First-principles data

[r2SCAN] IrLiNaCl6 in P-31c, trigonal: volume per atom = 22.8 Å3/atom
[r2SCAN+rVV10] SnBa4As4 in P42/nmc, tetragonal: volume per atom = 35.0 Å3/atom
[r2SCAN+rVV10] BiPr3Rb4S8 in R-3m, rhombohedral: volume per atom = 29.3 Å3/atom
[r2SCAN+rVV10] C12H14CoF2N2O8 in C2/m, monoclinic: volume per atom = 9.1 Å3/atom [measured: volume 9.67 Å³/atom (293 K, diffraction)]
[r2SCAN] K3Mg2PaO6 in C2/m: volume per atom = 14.2 Å3/atom
[r2SCAN] IrBaNa in R-3m, rhombohedral: volume per atom = 39.8 Å3/atom
[r2SCAN+U+rVV10] SnCr2Rb3Br9 in P-3m1, trigonal: volume per atom = 31.6 Å3/atom
[r2SCAN+U] ZrUSr2O6 in P21/c, monoclinic: volume per atom = 15.0 Å3/atom
[r2SCAN+U] VO in Pmmn, orthorhombic: volume per atom = 10.0 Å3/atom [measured: VO (Fm-3m): volume 8.74 Å³/atom (diffraction)]
[r2SCAN+rVV10] HgLaCsTe3 in Cmcm, orthorhombic: volume per atom = 38.9 Å3/atom
[r2SCAN+rVV10] Lu2YbPo4 in P2/m, monoclinic: volume per atom = 34.5 Å3/atom
[r2SCAN] Co7Th2 in P63/mmc, hexagonal: volume per atom = 14.7 Å3/atom [measured: volume 14.98 Å³/atom (diffraction)]
[r2SCAN] CuMgLa2 in P4/mmm, tetragonal: volume per atom = 27.7 Å3/atom
[r2SCAN] Ga6NiCa in P4/mmm, tetragonal: volume per atom = 17.6 Å3/atom
[r2SCAN] AuAgF3 in Pmmn, orthorhombic: volume per atom = 14.9 Å3/atom
[r2SCAN] Sn3Au7Ca3 in P63/m, hexagonal: volume per atom = 21.8 Å3/atom